Simulation summary

With r2SCAN, we obtain for orthorhombic Ta$_{2}$IrCo$_{3}$Ni$_{2}$ in Cmmm, #65 an average volume per atom of 12.5 Å^3/atom. Calculations on GaAl4B3As8 in Cm with r2SCAN yield an average volume per atom of 19.3 Å^3/atom. In the lab, unstrained CuAlO2 (R-3m) shows a volume of 10.04 Å³/atom (diffraction). Calculations on 3R-copper aluminum oxide (-1% uniaxial strain along [0001]) with LDA yield an average volume per atom of 9.6 Å^3/atom. With HSE06, we obtain for orthorhombic ordered Si$_{0.5}$Ge$_{0.4}$Sn$_{0.1}$ in Imm2, #44 an average volume per atom of 22.4 Å^3/atom.